First-principles data

We ran PBEsol on tetragonal Cu₃Ga₂Al intermetallic (No. 123) (lattice parameters set to Ni₃Ga₂Al values) and found that its electronic density of states near the Fermi level (within about 0.2 eV) is 0.320 states/eV per atom, its direction-averaged Drude plasma frequency is 7.744 eV, its ħω_p,ab is 7.873 eV, its Drude ħω_p (c-axis component) is 7.478 eV, its (ρλ)_avg over directions is 7.748 10⁻¹⁶ Ω m² and its resistivity–mean free path product in the basal plane is 7.628 10⁻¹⁶ Ω m².
When orthorhombic MgBe₄S₂Se₃ (No. 44) is calculated with PBEsol, the average electron effective mass is 0.40 m0.
When cubic francium silver bismuth bromide Fr₂AgBiBr₆ (No. 225) is calculated with GAM, the average high-frequency dielectric constant is 4.617, the directionally averaged long-wavelength refractive index is 2.149 and the signed birefringence (nε − nω) is 0.000.
We ran LDA on Ga2AlInAs3Sb (Cm) (remark: doubtful: the gap is so narrow that the bands may be crossed or inverted) and found that its calculated band gap Eg is 0.07 eV.
We ran HSE06 on rhombohedral GST124 (No. 160) (+3% uniaxial deformation along [11-20]) and found that its calculated min. direct gap is 0.392 eV.
When orthorhombic Ba₄SbAs (No. 63) is calculated with HSE06, the formation energy per atom is -0.98 eV atom⁻¹.
We ran SevenNet-l3i5 (machine-learned potential) on trigonal titanium tin oxide Ti₂SnO₆ (No. 162) and found that its C44 is 105.3 GPa, its Voigt-Reuss-Hill Poisson ratio ν_VRH is 0.291, its longitudinal wave velocity of the polycrystalline aggregate is 7.819 km/s, its vt (polycrystal) is 4.244 km/s and its Debye temperature from elastic constants is 631.0 K.
In experiments on unstrained CdSe (P63mc), the volume is 28.05 Å³/atom (diffraction). We ran optB86b-vdW on wurtzite cadmium selenide (ε_biax = -1% in the (0001) plane) and found that its mean atomic volume is 28.7 Å3/atom.
We ran r2SCAN on hexagonal K₂NaBi intermetallic (No. 194) (ε_biax = -2% in the (0001) plane) and found that its calculated min. direct gap is 0.392 eV.
We ran optB88-vdW on cubic TaMoCo₄ intermetallic (No. 216) and found that its mean atomic volume is 12.2 Å3/atom.
We ran HSE06 on monoclinic Cu₂CdGeS₃Se (No. 8) and found that its formation energy per atom is -0.52 eV atom⁻¹.
When rhombohedral tin antimonide (No. 160) (lattice parameters set to BiSb values) is calculated with r2SCAN, the wavenumber of the lowest-lying optical phonon at the Brillouin zone centre (negative if imaginary) is 102.4 cm-1.
When α-Sr2VO4 (I4/mmm) is calculated with LDA (remark: doubtful: it includes the strain energy of another functional's geometry), the formation energy per atom is -3.16 eV atom⁻¹.
When tetragonal gallium aluminum nitride Ga₂AlN₃ (No. 119) (at a pressure of 2.5 GPa) is calculated with r2SCAN, the a-axis lattice constant is 3.143 angstrom, the lattice parameter c is 13.30 angstrom, the mass per unit volume is 5.268 g/cm^3, the mean nearest-neighbour distance is 1.913 angstrom, the min. Al–1NN distance is 1.887 angstrom and the longest center-to-vertex distance in the Al coordination polyhedron is 1.887 angstrom.
When rhombohedral potassium indium chloride KInCl₃ (No. 146) (ε_biax = +0.5% in the (0001) plane) is calculated with HSE06, the calculated min. direct gap is 3.391 eV.
When BaCa2SiO5 (P-42m) is calculated with rigid-ion Morse (force field) (remark: doubtful: the cell and its end members may not have kept one structure), the excess enthalpy over a mechanical mixture of P-43m Ba₃SiO₅ and P-43m Ca₃SiO₅ is 67.08 meV atom⁻¹.
We ran vdW-DF-cx on rhombohedral Ga₃Al₂N₄Sb (No. 160) (remark: doubtful: it includes the strain energy of another functional's geometry) and found that its formation energy per atom is -0.85 eV atom⁻¹.
We ran PBEsol on trigonal CdZn₅Se₂Te₄ (No. 156) and found that its wavenumber of the lowest-lying optical phonon at the Brillouin zone centre (negative if imaginary) is 23.81 cm-1.
When MgHg3S2Te2 (R3m) (-2% biaxial strain in the (0001) plane) is calculated with r2SCAN, the strain component in the direction normal to (0001) is 1.762 %.
When tetragonal La₄CuZn intermetallic (No. 123) is calculated with BEEF-vdW, the calculated band gap Eg is 0.00 eV.
We ran r2SCAN+SOC on W2TaNbC4 (Pmmm) and found that its mean atomic volume is 10.8 Å3/atom.
When Sc2TiO5 (Cmcm) is calculated with HISS, the calculated band gap Eg is 5.74 eV.
When tetragonal potassium cadmium indium selenide KCd₂InSe₄ (No. 121) ((001) biaxial strain, ε∥ = +3%, ε⊥ = 0) is calculated with MACE-MPA-0 (machine-learned potential) (remark: without LO-TO splitting), the highest-frequency Γ mode without LO–TO splitting is 180 cm-1.
We ran PBEsol on Au2Ga2Sn (P-3m1) and found that its mean atomic volume is 20.6 Å3/atom.